Calculated properties

L10 CuNi, Pt(Cu), 1/16 substitution by PBE => maximum atom-resolved spin moment 0.178 μB
magnesium telluride, (110)-oriented film, t ≈ 12 Å, outermost Te atoms replaced with Se by r2SCAN => electron affinity (EA) 3.6 eV
bcc chromium(001), t_film = 4.2 Å by MEAM (force field) => specific surface energy 2.4 J m-2 [measured: Cr (bcc, Im-3m): mean surface energy = 2.2 J/m²]
PtZrSi2 (Pmn21, no. 31) by MACE-MPA-0 (machine-learned potential) => volume per atom 16 Å^3/atom
Zn3Mg2O5 (I-4m2, no. 119), Mg(Zn) (q = 0) (site 1 of 2), 50-atom supercell by PBE+D3 => calculated largest Eg near the Fermi energy 1.701 eV, calculated HOMO-LUMO gap 1.701 eV [measured: Zn0.6Mg0.4O (alloy, wurtzite, P63mc): optical gap = 4.35 eV (film, 298 K, direct-gap plot, excitonic edge, barrier layer, optical transmittance)]
alpha-ytterbium dihydride(110), t_film = 8.9 Å by PBEsol => specific surface energy 1.0 J m-2
SnSi3C2Ge2 (P3m1), Sb substituting for Sn, 1 in 4 by PBE => mean density of states in a window of roughly ±0.4 eV centred on EF 0.169 states/eV per atom
orthorhombic germanium selenide, two-dimensional crystal, 2 layers thick by rev-vdW-DF2 => electron affinity (EA) 3.7 eV [measured: GeSe (Pnma): electron affinity = 4.27 eV (ionisation energy less the band gap)]
GaCu2BSe4 (I-4, no. 82) by MACE-MPA-0 (machine-learned potential) (remark: without LO-TO splitting) => highest-frequency Γ mode without LO–TO splitting 470 cm⁻¹
cubic pyrochlore calcium pyrotantalate by SevenNet-0 (machine-learned potential) => volume per atom 13 Å^3/atom [measured: volume = 12.67 Å³/atom (diffraction)]
Ga3In2PAs4 (I-4m2, no. 119) by PBEsol => cell length a 4.093 Å, lattice constant c 29.00 Å, calculated density 5.261 g/cm3, average nearest-neighbor distance 2.487 Å, shortest interatomic distance d_min 2.463 Å
LaAlH6 (R-3m), neutral La vacancy, 64-atom cell, from the pure elements by PBEsol => E_f 9.9 eV
PdMnAs (P31m, no. 157) by PBE => cell length a 6.662 Å, lattice constant c 3.753 Å
SnZrSr2O6 (Fm-3m, no. 225) by PBEsol => volume per atom 14 Å^3/atom
Ni6PtFe (Fm-3m, no. 225) by LDA (remark: doubtful: it includes the strain energy of another functional's geometry) => ΔH_mix relative to PtNi3 (Pm-3m) and FeNi3 (Pm-3m) 17.02 meV atom⁻¹
indium antimonide, (110)-oriented film, ~12 Å thick by PBE+D3(BJ) => calculated direct band gap 0.735 eV
GaCaGe (P63/mmc, no. 194) by PBEsol => mean density of states in a window of roughly ±0.4 eV centred on EF 0.200 states/eV per atom
PdPtSi2 (Pmn21, no. 31) by LDA => mean density of states in a window of roughly ±0.4 eV centred on EF 0.255 states/eV per atom
wurtzite InAs (P63mc) by PET-OMAD-S (machine-learned potential) => volume per atom 28 Å^3/atom [measured: InAs (F-43m): volume = 27.79 Å³/atom (diffraction)]
BiBa2SbO4Cl2 (Amm2, no. 38) by PBEsol => bulk modulus 45 GPa
Th2Se3S3 (Pm) by rVV10 => volume per atom 28 Å^3/atom
Al2AsP (P3m1) by LDA => volume per atom 21 Å^3/atom
Mg3CdTe4 (Pm, no. 6) by PBEsol => bulk modulus 37 GPa
SnGeTe2(110) (P4/mmm, no. 123), t_film = 6.1 Å by r2SCAN (remark: doubtful: it includes the strain energy of another functional's geometry) => specific surface energy 0.1 J m-2
AgAu2(11-20) (P-3m1, no. 164), t_film = 4.3 Å by PET-MAD-S 1.6 (machine-learned potential) => specific surface energy 1.1 J m-2
zinc oxide(100) (P42/mnm, no. 136), t_film = 8.3 Å by WC => valence band maximum below the vacuum level 5.6 eV [measured: ZnO (P63mc): ionisation energy = 7.82 eV (photoemission threshold)]
HgK4P2 (R-3m, no. 166), P(Hg) (q = 0), 28-atom supercell by PBE+D3(BJ) => total spin moment ms of the cell 1 μB, maximum atom-resolved spin moment 0.313 μB
AlCu (R-3m), (10-10) surface, 6.4 Å film by LDA => work function Φ 4.5 eV
Al5PAs3Sb (Imm2, no. 44) by HSE06 => calculated largest Eg near the Fermi energy 1.772 eV, calculated HOMO-LUMO gap 1.772 eV
ferroelectric lithium niobate(11-20), t_film = 5.1 Å by PBE => valence band maximum below the vacuum level 6.3 eV
NiRuSi2 (Pmn21, no. 31) by r2SCAN => enthalpy of formation -0.6 eV/atom
NbLi3S4 (P-43m, no. 215) by PBE => volume per atom 28 Å^3/atom